formula  space group  case  lab value  method  remark  result
ReRh2  Cmcm  biaxially strained by -2% in the (010) plane  -  PBEsol  -  cell volume per atom 13.4 Å³/atom
Sb4Se3  Pnma  under an applied pressure of 0.5 GPa  -  r²SCAN+D3(BJ)  -  unit-cell edge length a 9.537 Å; length of lattice vector b 8.537 Å; unit-cell parameter c 10.84 Å; density ρ 5.449 g/cm³; average nearest-neighbor distance ⟨d_NN⟩ 2.579 Å; minimum first-shell distance around Sb 2.558 Å
BiAlPAs  P-4m2  -  -  PET-MAD-S 1.6 (machine-learned potential)  -  cell volume per atom 27.4 Å³/atom
BaSr2ZnTe4  P2/m  -  -  rSCAN  -  calculated direct band gap 0.804 eV
Cs2MgI4  I4/mmm  -  -  PET-OMAD-S (machine-learned potential)  -  cell volume per atom 44.4 Å³/atom
SrCaAuSb  I-4m2  -  -  PBEsol  -  cell volume per atom 27.4 Å³/atom
La2PdZnAs2O2  P-4m2  +1.6% axial strain along [100] at fixed cross-section  -  PBEsol  without LO-TO splitting  highest-frequency Γ mode without LO–TO splitting 410 cm^-1
La2PtSi3  Imm2  -  LaPt0.5Si1.5 (alloy, hexagonal AlB2-type, P6/mmm): Debye temperature = 353 K (calorimetric, specific heat)  PBEsol  -  elastic-constant Debye temperature T_D 332.4 K
Ir6Zn3Al2Ga  Immm  -  -  r²SCAN  -  maximum first-shell bond length around zinc 2.612 Å
Bi2GeO5  Cmc21  biaxially strained by +3% in the (001) plane  unstrained Bi2GeO5 (Cmc21): volume = 14.46 Å³/atom (diffraction)  PET-MAD-S 1.6 (machine-learned potential)  -  cell volume per atom 15.5 Å³/atom
In3GaAlAs5  R3m  -  -  PBEsol  -  E_f -0.24 eV per atom
Rb2TlPO4  Imm2  -  -  PBEsol0  -  calculated direct band gap 5.869 eV
TaO2  P42/mnm  on the lattice of VO2  -  PBEsol  -  lowest optical-branch frequency at the BZ center (negative for an imaginary mode) -262.2 cm^-1
SrCu2Al  P63/mmc  -  -  r²SCAN+D3(BJ)-ATM  -  cell volume per atom 20.8 Å³/atom
KNbO2  R3m  -  -  PET-OMat-S (machine-learned potential)  without LO-TO splitting  highest-frequency Γ mode without LO–TO splitting 582 cm^-1
Ba4Se2STe  Pmmm  -  -  MACE-MPA-0 (machine-learned potential)  -  shear sound speed (polycrystalline) 2.181 km s⁻¹; elastic-constant Debye temperature T_D 214.6 K
LiKSO4  I-4  -  -  r²SCAN+D4  -  E_f -2.06 eV per atom
YScGa2N4  P4/mmm  -  -  rVV10  -  cell volume per atom 12.1 Å³/atom
Ba3Ti2S6  I4/mmm  biaxially strained by -1% in the (001) plane  -  MACE-MPA-0 (machine-learned potential)  -  lowest optical-branch frequency at the BZ center (negative for an imaginary mode) 43.86 cm^-1
9R-BaRuO3  R-3m  -1.6% uniaxial strain along [0001]  -  SOGGA11  -  mean density of states in a window of roughly ±0.4 eV centred on E_F 0.578 states/eV per atom; strain energy 2.412 meV/atom; applied uniaxial stress (σ > 0 for tension) -3.143 GPa
ZnTe (zinc telluride)  P3m1  -  ZnTe (F-43m): band gap = 2.26 eV (bulk)  DD-RSH-CAM  -  calculated E_gap 2.57 eV
LaScSb  P4/nmm  -  -  PBEsol  -  cell volume per atom 27.5 Å³/atom
GeSi3  P-4m2  -  Si0.75Ge0.25 (alloy, amorphous): thermal conductivity = 0.76 W/(m K) (298 K, sputtered film, out-of-plane), thermal conductivity = 0.76 W/(m K) (film, differential 3-omega)  r²SCAN  -  lowest optical-branch frequency at the BZ center (negative for an imaginary mode) 129.2 cm^-1; Tr(κ_L)/3 at 300 K 86.94 W m-1 K-1; lattice thermal conductivity perpendicular to the c axis at 300 K 92.60 W m-1 K-1; mean κ_lat of the monoisotopic crystal at T = 300 K 97.50 W m-1 K-1
ordered MnIn0.5Ga0.5  P4/mmm  -  -  PBEsol  -  cell volume per atom 14.4 Å³/atom
BaCaF4  I41/amd  -  -  HSE06  -  calculated E_gap 8.71 eV
In2BiSbS2  Cm  -2% [010] uniaxial strain  -  DD-r²SCANH  -  calculated direct band gap 1.662 eV
AgZnSbO4  I-4  on the lattice of AgZnAsO4  -  HSE06  -  calculated direct band gap 2.105 eV
Sc4PAsSb2  P2/m  -  -  PBEsol  -  cell volume per atom 21.5 Å³/atom
InCrO2  R-3m  -  -  r²SCAN  -  net spin moment 0.75 Bohr magnetons per atom
Co3Cu2Ge  Cmmm  -  -  LDA  doubtful: it includes the strain energy of another functional's geometry  E_f 0.03 eV per atom
In4P2AsSb  I-42m  -  -  GFN1-xTB (tight binding)  -  cell volume per atom 28.6 Å³/atom
MnCuF6  R-3  -  -  RPA@r²SCAN  not the ground state  E_f -2.10 eV per atom